DFT results

GGA-PBE run on NiAgIn [P6₃/mmc, no. 194], in the NiCuIn lattice finished: density of states within about 0.2 eV of the Fermi level = 0.448 states/eV per atom, largest spin moment on one atom = 0.000 μB
GGA-PBEsol run on GeSnSi₄N₈ [P1, no. 1], uniaxial strain ε = +2.4% along [100] finished: volume = 10.9 Å³ per atom
rev-vdW-DF2 run on RuAsI [P6̄m2, no. 187] finished: formation energy = 0.17 eV per atom
r²SCAN run on Hf₂TiN₂O [I4/mmm, no. 139] finished: density of states within about 0.2 eV of the Fermi level = 0.465 states/eV per atom
DFT-LDA run on Ba₂RuTaO₆ [P4/mmm, no. 123], under biaxial strain of +3.6% in the (001) plane finished: calculated band gap = 0.00 eV
DFT-LDA run on LiC [Immm, no. 71], under biaxial strain of -2.25% in the (100) plane (remark: doubtful) finished: hole mass (harmonic mean over directions) = 1.717 m_e
GGA-PBEsol run on CaTaBiO₆ [F4̄3m, no. 216] finished: volume = 14.3 Å³ per atom
GGA-PBE run on indium bismuthide (InBi) [P6₃/mmc, no. 194] finished: density of states within about 0.2 eV of the Fermi level = 0.588 states/eV per atom, mean Fermi velocity = 8.500 10⁵ m/s
DFT-LDA run on rubidium cadmium fluoride (RbCdF₃) [Pm3̄m, no. 221], in the CsCdF₃ lattice finished: lowest optical phonon at the zone centre (negative if imaginary) = 51.06 cm⁻¹
PET-MAD-S 1.6 (machine-learned potential) run on Zr₄C₃Si [P6₃/mmc, no. 194] finished: lowest optical phonon at the zone centre (negative if imaginary) = 51.21 cm⁻¹
MACE-MPA-0 (machine-learned potential) run on cobalt aluminide (CoAl) [Pm3̄m, no. 221], in the RuAl lattice finished: bulk modulus = 71 GPa [experimental value: unstrained CoAl (Pm-3m): bulk modulus 162 GPa]
DFT-LDA run on rock-salt indium arsenide finished: volume = 22.3 Å³ per atom [experimental value: InAs (F-43m): volume 27.79 Å³/atom (diffraction)]
GGA-PBE run on WMoS₂Se₂, isolated sheet finished: calculated smallest direct gap = 1.617 eV
HSE run on ZnTe [F-43m] finished: calculated smallest direct gap = 1.993 eV [experimental value: band gap 2.3 eV (zincblende)]
GGA-PBEsol run on GaAl₃Sb₄ [Cm, no. 8] (remark: doubtful) finished: static dielectric constant = 14.8
PET-MAD-S 1.6+D3(BJ) (machine-learned potential) run on sodium lutetium sulfide (NaLuS₂) [R3̄m, no. 166], uniaxial strain ε = +1.5% along [11̄00] finished: volume = 21.2 Å³ per atom [experimental value: unstrained NaLuS2 (R-3m): volume 21.69 Å³/atom (300 K, diffraction)]
AM05+U run on Ni₂AsBr [P4̄m2, no. 115], uniaxial strain ε = +2.4% along [100] finished: energy relative to the unstrained cell = 2.471 meV/atom, uniaxial stress, positive in tension = 1.955 GPa
rVV10 run on YGe₂SbTe₅ [P3m1, no. 156], ordered, space group P3m1, 20% unlike pairs finished: volume = 31.7 Å³ per atom
GGA-PBE run on GeSiCSn [R3m, no. 160] finished: density of states within about 0.2 eV of the Fermi level = 0.194 states/eV per atom
WC run on AgCuCoSn [F4̄3m, no. 216], under 7.5 GPa pressure (remark: doubtful) finished: net magnetic moment = 0.04 μB per atom
PET-MAD-S 1.6 (machine-learned potential) run on VW₃ [Cmmm, no. 65], under biaxial strain of -1% in the (001) plane finished: volume = 15.2 Å³ per atom
GGA-PBE run on ferrous chloride (FeCl₂) [P4₂/mnm, no. 136], under biaxial strain of -2.4% in the (001) plane (remark: not the ground state; doubtful) finished: density of states within about 0.2 eV of the Fermi level = 1.216 states/eV per atom, energy relative to the unstrained cell = 4.233 meV/atom
HSE06@PBE run on glaserite-type K3NaSe2O8 [P-3m1], +3% uniaxial strain along [1-100], other dimensions held finished: calculated band gap = 5.88 eV
revTPSS run on BiSc₂AlO₆ [R3, no. 146] finished: hole mass (harmonic mean over directions) = 2.442 m_e